Simulation summary

Experiment gives SrMg4 (P63/mmc) a volume of 30.15 Å³/atom (diffraction). Within DFT (PBEsol), SrMg₄ (Fmmm, #69) is found to have a cell volume per atom of 29.1 Å³ per atom. InGaAlAs₃ (P3m1, #156) was studied in DFT (LDA), where its cell volume per atom equals 24.0 Å³ per atom. Pd₄Cu (Fmmm, #69) was studied in hybrid DFT (HSE06), where its cell volume per atom equals 14.4 Å³ per atom. Ga₄NAs₂Sb (I4̄2m, #121) (at p = 1 GPa) was studied in hybrid DFT (HSE06), where its cell volume per atom equals 20.2 Å³ per atom. BeZnS₂ (Pmn2₁, #31) was studied in DFT (r2SCAN), where its cell volume per atom equals 16.8 Å³ per atom. In experiments on V3B2 (P4/mbm), the volume is 10.02 Å³/atom (diffraction). V3B2 (P4/mbm) was studied in hybrid DFT (HSE06), where its cell volume per atom equals 9.6 Å³ per atom. Within hybrid DFT (HSE06), Ti3Nb3Al2C4 (P-3m1) is found to have a cell volume per atom of 12.9 Å³ per atom. Pt₁₀PbGe (P1̄, #2) was studied in DFT (r2SCAN), where its cell volume per atom equals 16.1 Å³ per atom.